crystal  symmetry  case  functional  remark  result  lab value
Zr2PdPtCu2In2  P-4m2  -  HSE12s  -  density of states within about 0.2 eV of the Fermi level 0.291 states/eV per atom  -
TaMo  Imma  -  r²SCAN  -  formation energy -0.19 eV/atom  -
KTaN2 (potassium tantalum nitride)  I-42d  -  PET-MAD-S 1.6 (machine-learned potential)  -  bulk modulus 53 GPa  -
ordered In0.5Al0.5N  R3m  -1.5% isotropic strain within the (10-10) plane  LDA  -  calculated smallest direct gap 0.910 eV  In0.5Al0.5N (alloy, wurtzite, P63mc): optical gap 2.56 eV (film, sputtered on sapphire, degenerate n-type 10^20-10^21 cm-3, Burstein-Moss shifted)
KFeO3  R3  -  r²SCAN  -  lowest optical phonon at the zone centre (negative if imaginary) 145.0 cm⁻¹  -
Zr3SSeTe4  P3m1  +1% biaxial strain in the (0001) plane  LDA  -  density of states within about 0.2 eV of the Fermi level 0.284 states/eV per atom; energy relative to the unstrained cell 1.693 meV/atom; mean in-plane stress, positive in tension 1.052 GPa  -
V5Ni  Cmmm  on the lattice of V5Pt  r²SCAN  -  density of states within about 0.2 eV of the Fermi level 1.162 states/eV per atom  -
MgSiN2  R-3m  -  r²SCAN  -  formation energy -0.33 eV/atom  -
Pd2CuSn4 intermetallic  R-3m  -0.8% isotropic strain within the (10-10) plane  MACE-MPA-0 (machine-learned potential)  -  volume 21.5 Å³/atom  -
BSi2As  I-42d  -  GW (G0W0@HSE06)  -  calculated band gap 0.76 eV  -
Ga3AlSbP2N  Pmm2  -  WC  -  formation energy -0.35 eV/atom  -
CsNaCaH4 (cesium sodium calcium hydride)  I4mm  -  r²SCAN  doubtful: it relaxed to a cell whose proportions differ from the given one's by over 8%  volume 21.6 Å³/atom  -
Cs2SiS3  C2/m  under uniaxial strain of -2.25% in the [010] direction  SCAN0  -  calculated band gap 4.96 eV  -
Nb2Ru intermetallic  I4/mcm  keeping the Nb2Fe lattice  r2SCAN+rVV10  -  density of states within about 0.2 eV of the Fermi level 0.940 states/eV per atom  -
ordered Rb0.5Na0.5H  Amm2  -  PBEsol  -  highest zone-centre vibration of the computed cell 872.5 cm⁻¹  -
MgAl2O4 spinel  Fd-3m  -  PBEsol  -  volume 9.5 Å³/atom  volume 9.45 Å³/atom (diffraction)
NaTlFe2S4 (sodium thallium iron sulfide)  C2  -  r²SCAN  doubtful: it relaxed to a cell whose proportions differ from the given one's by over 8%  volume 23.7 Å³/atom  -
Ba4Zr3PbO12 (barium zirconium lead oxide)  Im-3m  -  r2SCAN+rVV10  -  mean electron effective mass 0.38 m_e  -
Ba2CoZnO2Se2  P3m1  on the lattice of Sr2CoZnO2Se2  r²SCAN  without LO-TO splitting  highest zone-center phonon frequency 660 cm-1  -
KNaZn2P2 (potassium sodium zinc phosphide)  P-3m1  -  PET-OMAD-S+D3(BJ) (machine-learned potential)  -  elastic constant C44 22.52 GPa; Poisson's ratio (Hill average) 0.208; longitudinal speed of sound in a polycrystal 4.857 km/s; transverse speed of sound in a polycrystal 2.947 km/s; elastic Debye temperature 355.6 K  -
TiPd2Cd intermetallic  P4/mmm  -  PBEsol  -  volume 16.1 Å³/atom  -
Ta2Nb2Co  I4/mmm  -  HSE06  -  calculated band gap 0.00 eV  -
Zr4VWN6 (zirconium vanadium tungsten nitride)  C2/m  -  LDA+SOC  not the ground state  density of states within about 0.4 eV of the Fermi level 0.470 states/eV per atom; largest spin moment on one atom 0.977 μB; largest orbital moment on one atom, in size 0.044 μB  -
Sc2Sn  I4/mmm  -  PBEsol  -  lowest optical phonon at the zone centre (negative if imaginary) 145.5 cm⁻¹  -
Sr2YLaIr intermetallic  P4/mmm  -  HSE06  -  formation energy -0.03 eV/atom  -
cubic perovskite SrGeO3  -  -  revTPSS  -  volume 11.3 Å³/atom  SrGeO3 (C2/c): volume 15.91 Å³/atom (293 K, diffraction)
Cd3Sc3As3Se2S  Cm  -  SevenNet-l3i5 (machine-learned potential)  -  volume 28.9 Å³/atom  -
InGa2Al2N5 (indium gallium aluminum nitride)  Imm2  -  SG4  -  mean electron effective mass 0.20 m_e  -
La2O3 (lanthanum oxide)  R-3  -  PET-MAD-S 1.6 (machine-learned potential)  -  volume 18.8 Å³/atom  La2O3 (Ia-3): volume 18.62 Å³/atom (diffraction)
FeIr3  P2/m  -  SevenNet-l3i5 (machine-learned potential)  -  shear modulus (Hill average) 128.8 GPa; Young's modulus (Hill average) 330.5 GPa; Poisson's ratio (Hill average) 0.283; longitudinal speed of sound in a polycrystal 4.737 km/s; transverse speed of sound in a polycrystal 2.606 km/s; elastic Debye temperature 360.1 K  -
OsInO4 (osmium indium oxide)  P2_1/c  -  PBEsol  -  volume 11.7 Å³/atom  -
La2Ni3Ge (lanthanum nickel germanide)  P-6m2  -0.5% isotropic strain within the (0001) plane  MS0  -  density of states within about 0.2 eV of the Fermi level 0.670 states/eV per atom; energy relative to the unstrained cell 0.458 meV/atom; mean in-plane stress, positive in tension -0.949 GPa  -